{"formula": "Ir2PtPdSi4", "sg": "Pm", "case": "+1.6% biaxial strain in the (001) plane", "xc": "r2SCAN", "near-Fermi-level density of states (DOS, window half-width ≈ 0.2 eV) [states/eV per atom]": 0.151, "strain energy E_s [meV atom⁻¹]": 8.080, "average of the two in-plane principal stresses (tension taken as positive) [GPa]": 5.378}
{"formula": "ZrMnAuIn", "sg": "P4mm, no. 99", "case": "(110)-plane biaxial strain: +2%", "xc": "PBE", "remark": "doubtful", "strain energy E_s [meV atom⁻¹]": 7.270}
{"formula": "layered LiCoO2", "sg": "R-3m", "case": "-1% biaxial strain in the (11-20) plane", "xc": "BLYP", "remark": "without LO-TO splitting", "highest optical phonon frequency at Γ [cm⁻¹]": 566, "lab value": "unstrained LiCoO2 (rhombohedral layered, R-3m): highest zone-centre phonon = 595 cm⁻¹ (Raman spectroscopy)"}
{"formula": "MoNbN2", "sg": "P-6m2", "xc": "PBE", "near-Fermi-level density of states (DOS, window half-width ≈ 0.2 eV) [states/eV per atom]": 0.450, "mean magnitude of the group velocity on the Fermi surface [10⁵ m/s]": 3.981}
{"formula": "MoVN2", "sg": "P4/mmm, no. 123", "xc": "PBEsol", "remark": "doubtful", "electron spin polarization in an energy window around E_F [%]": 8.42, "maximum local spin moment [μ_B]": 0.271}
{"formula": "wurtzite-derived magnesium germanium nitride", "case": "(001)-plane biaxial strain: -1.5%", "xc": "PBE", "first-shell Ge bond distance (max.) [Å]": 1.883, "strain perpendicular to the (001) plane [%]": 0.884}
{"formula": "LiCr8O13", "sg": "R-3, no. 148", "xc": "PBE+U", "magnetization M [μB/atom]": 1.04}
{"formula": "TiSnSe4", "sg": "Imma, no. 74", "xc": "r2SCAN", "near-Fermi-level density of states (DOS, window half-width ≈ 0.4 eV) [states/eV per atom]": 0.257}
{"formula": "TaNbMoSi6", "sg": "P2, no. 3", "xc": "r2SCAN", "calculated bandgap energy [eV]": 0.00}
{"formula": "Sn3Ge2SiN8", "sg": "Pm, no. 6", "xc": "PET-OMat-S (machine-learned potential)", "mean atomic volume [A^3/atom]": 14.5}
{"formula": "VFeGe", "sg": "P-62m, no. 189", "xc": "PBEsol", "near-Fermi-level density of states (DOS, window half-width ≈ 0.2 eV) [states/eV per atom]": 0.652, "electron spin polarization in an energy window around E_F [%]": 32.41, "maximum local spin moment [μ_B]": 1.303}
{"formula": "K2Na3Br5", "sg": "I4/mmm, no. 139", "xc": "PET-MAD-S 1.6 (machine-learned potential)", "formation energy per atom [eV atom⁻¹]": -1.95}
{"formula": "Li5NCl2", "sg": "R-3m, no. 166", "case": "-0.75% uniaxial strain parallel to [1-100]", "xc": "optB88-vdW", "calculated direct band gap [eV]": 2.131}
{"formula": "TiSnS4", "case": "two-dimensional crystal, strained +1.2% along both in-plane axes", "xc": "PW91", "ionisation energy [eV]": 6.55}
{"formula": "BaBiO2Cl", "sg": "Cmcm", "xc": "HSEsol", "calculated direct band gap [eV]": 4.346, "lab value": "band gap = 3.71 eV (powder, UV-vis diffuse reflectance)"}
{"formula": "In2AlAs3", "sg": "P3m1, no. 156", "case": "cell parameters taken from In2AlSb3", "xc": "PET-OMat-S (machine-learned potential)", "modulus of rigidity (Hill average) [GPa]": 22.04, "polycrystalline Young's modulus (Hill) [GPa]": 44.90, "elastic stiffness coefficient c11 [GPa]": 44.81, "elastic stiffness coefficient c12 [GPa]": 1.53, "elastic stiffness coefficient c13 [GPa]": -0.74, "elastic stiffness coefficient c33 [GPa]": 50.16}
{"formula": "Li2Mn3GaO8", "sg": "R-3m, no. 166", "xc": "r2SCAN", "lattice parameter along the a axis [Å]": 5.701, "cell length c [Å]": 14.34, "mass density [g/cm^3]": 4.644, "average nearest-neighbor distance [Å]": 1.923, "d_min(Ga–first shell) [Å]": 1.981, "first-shell Ga bond distance (max.) [Å]": 1.981}
{"formula": "TiTaRuCo", "sg": "P4mm", "xc": "PBEsol", "mean atomic volume [A^3/atom]": 14.1}
{"formula": "HfZrGe2O8", "sg": "I-4, no. 82", "case": "(001)-plane biaxial strain: +1.5%", "xc": "PBE", "remark": "doubtful", "hole conductivity effective mass (directional harmonic mean) [m₀]": 5.115}
{"formula": "Na4Mg2SeS3", "sg": "Fmm2", "case": "+1.5% uniaxial strain along [010]", "xc": "PBEsol", "first-shell Mg bond distance (max.) [Å]": 2.704, "strain averaged over the two transverse directions [%]": -0.468}
{"formula": "ScInN2", "sg": "R-3m, no. 166", "case": "(0001)-plane biaxial strain: -1.6%", "xc": "PBEsol", "total (electronic + ionic) dielectric constant": 38.2}
{"formula": "Ti4HfCN4", "sg": "R3m, no. 160", "xc": "LDA", "formation energy per atom [eV atom⁻¹]": -1.94}
{"formula": "GaNbSe2Te2", "sg": "P-6m2", "xc": "r2SCAN", "near-Fermi-level density of states (DOS, window half-width ≈ 0.2 eV) [states/eV per atom]": 1.088}
{"formula": "MgZnO2", "sg": "Cm", "xc": "rigid-ion Morse (force field)", "mean atomic volume [A^3/atom]": 11.8}